Calculated properties

| Formula | Space group | Case | Method | Remark | Result | measured |
|---|---|---|---|---|---|---|
| TaWTi6C8 | P2/m | uniaxially strained by -1.5% along [010] | PBEsol | - | lattice constant a 5.308 Å; lattice constant b 3.008 Å; lattice constant c 10.18 Å; density 7.767 g/cm³; mean distance to the nearest neighbour 2.143 Å; shortest distance from C to its first shell of neighbours 2.130 Å | - |
| PtAl7 | Pmmm | - | MACE-MPA-0 (machine-learned potential) | - | formation energy -0.22 eV per atom | - |
| CaMgS2 | Imma | - | PBEsol | - | energy relative to the R-3m order 22.39 meV/atom | - |
| ZrTiO4 | I-4m2 | +3% axial strain along [001] at fixed cross-section | rigid-ion Morse (force field) | without LO-TO splitting | highest zone-center phonon 911 cm⁻¹ | unstrained ZrTiO4 (alloy, Pbcn): highest zone-centre phonon = 799 cm⁻¹ (Raman spectroscopy) |
| H2CdO2 | Cm | uniaxially strained by -1% along [100] | PBEsol | - | mean transverse strain 0.368 % | - |
| MgTi2Co2 | P4/mbm | - | PBE | - | formation energy -0.25 eV per atom | - |
| PdAs | Cmc21 | lattice fixed to that of NiAs | PBEsol | - | density of states within about 0.4 eV of the Fermi level 0.328 states/eV per atom | - |
| Mg2ZrSnO6 | P4/mmm | - | WC | - | electron effective mass 0.24 electron masses | - |
| potarite (PdHg) | P4/mmm | - | r2SCAN | - | lowest optical phonon at the zone centre (negative if imaginary) 114.6 cm⁻¹ | - |
| SiO2 | C2/c | under biaxial strain of -0.8% in the (010) plane | Tersoff (force field) | - | energy relative to the unstrained cell 0.761 meV/atom; mean in-plane stress, positive in tension -0.957 GPa | - |
| In2SeS | R3m | - | PBE+D3(BJ) | - | lattice constant a 3.960 Å; lattice constant c 49.01 Å; density 5.101 g/cm³; mean distance to the nearest neighbour 2.598 Å | - |
| NbW2Mo3 | Cmm2 | ε_biax = +3% in the (010) plane, all other strains zero | PET-MAD-S 1.6 (machine-learned potential) | - | energy relative to the unstrained cell 38.54 meV/atom; mean in-plane stress, positive in tension 12.37 GPa | - |
| Cu2NI | C2 | - | PBE+D3 | - | volume 20.1 Å³ per atom | - |
| GaAs | P63/mmc | - | r2SCAN | - | density of states within about 0.2 eV of the Fermi level 0.395 states/eV per atom; mean Fermi velocity 7.643 10⁵ m/s; energy relative to the zinc blende structure 438.1 meV/atom | - |
| Ge4SnSeTe4 | P4mm | - | LAK | - | calculated band gap 0.00 eV | - |
| Rb2TeCl3I3 | R3m | - | revPBE | - | calculated smallest direct gap 2.080 eV | - |
| Mg4TeSeS2 | Cm | - | PW91 | doubtful: it includes the strain energy of another functional's geometry | formation energy -1.26 eV per atom | - |
| Sn3As4 | P63/m | - | PBE | - | formation energy 0.15 eV per atom | - |
| InBP2 | P-4m2 | - | PBE | without LO-TO splitting | highest zone-center phonon 629 cm⁻¹ | - |
| VSn2S6 | P-3m1 | uniaxially strained by -3% along [11-20] | PBE+D3(BJ) | - | magnetic moment 0.11 μB per atom | - |
| PbTaCSn | P3m1 | - | revPBE | - | density of states within about 0.2 eV of the Fermi level 0.620 states/eV per atom; mean Fermi velocity 4.415 10⁵ m/s | - |
| Ti2TaCo6Al3 | Pmm2 | under biaxial strain of +1% in the (001) plane | PBEsol | - | volume 12.5 Å³ per atom | - |
| BaSrHf2O6 | Amm2 | - | LDA | - | volume 13.7 Å³ per atom | - |
| hcp Cu | - | external pressure of 9 GPa | PBE | - | calculated band gap 0.00 eV | Cu (phase not stated) at ambient pressure: band gap = 0 eV (a metal, no gap) |
| Bi2Te2S | R-3m | - | PBEsol+D3(BJ) | - | volume 28.8 Å³ per atom | volume = 32.48 Å³/atom (diffraction) |
| BiScAl2O6 | I-42m | - | PBEsol | - | lattice constant a 5.198 Å; lattice constant c 7.453 Å; density 6.662 g/cm³; mean distance to the nearest neighbour 1.969 Å; shortest distance from Al to its first shell of neighbours 1.863 Å; longest distance from Al to its first shell of neighbours 1.911 Å | - |
| RhAl4 | I4/m | - | MACE-MPA-0 (machine-learned potential) | - | lowest optical phonon at the zone centre (negative if imaginary) 104.5 cm⁻¹ | - |
| CuBiSCl2 | Cmcm | -3% uniaxial strain along [010] | MACE-MPA-0 (machine-learned potential) | - | volume 22.5 Å³ per atom | unstrained CuBiSCl2 (Cmcm): volume = 21.81 Å³/atom (diffraction) |
| LiAgTa2O6 | R3 | - | MACE-MPA-0 (machine-learned potential) | - | bulk modulus 112 GPa | - |
| Ge15Si | Pm | -3% uniaxial strain along [010] | PBEsol | - | volume 22.3 Å³ per atom | - |
| SrCaNi5Zn5 | Cmm2 | - | LDA | - | density of states within about 0.4 eV of the Fermi level 0.528 states/eV per atom | - |
| VSSe | - | 2D sheet | PBEsol | - | magnetic moment 0.28 μB per atom | - |